First-principles data

compound & symmetry & case & method & remark & V/N [Å3/atom] & measured \\
\hline
HgInI & F-43m & - & SevenNet-l3i5 (machine-learned potential) & - & 45.1 & - \\
Sr2PtAl2Ga & P-6m2 & - & r²SCAN & - & 25.8 & - \\
Li5AlO4 & P2/m & - & HSE & - & 7.7 & Li5AlO4 (Pmmn): volume = 9.35 Å³/atom (diffraction) \\
AgPtTi$_4$ & P4/mmm, no. 123 & - & BEEF-vdW & - & 17.0 & - \\
Gd$_3$OSc & Pm$\bar{3}$m, no. 221 & 1.5 GPa & SevenNet-0 (machine-learned potential) & not the ground state & 23.3 & - \\
Ca$_2$CdI$_6$ & C2/m, no. 12 & - & LDA & - & 36.4 & - \\
CdMgO$_5$Zn$_3$ & Imm2, no. 44 & - & SOGGA & - & 12.6 & - \\
Rb2ScInBr6 & R-3 & - & PET-MAD-S 1.6 (machine-learned potential) & - & 36.8 & - \\
AgAu$_2$Zn & Fm$\bar{3}$m, no. 225 & 16 GPa & CHGNet 0.3.0 (machine-learned potential) & - & 15.5 & - \\
Ir2Rh & Immm & - & SevenNet-l3i5 (machine-learned potential) & - & 14.5 & - \\
LaPtSiN & P4/nmm & - & PET-OMat-S (machine-learned potential) & - & 16.9 & - \\
Cu$_3$Ta & Pm$\bar{3}$m, no. 221 & - & WC & - & 13.2 & - \\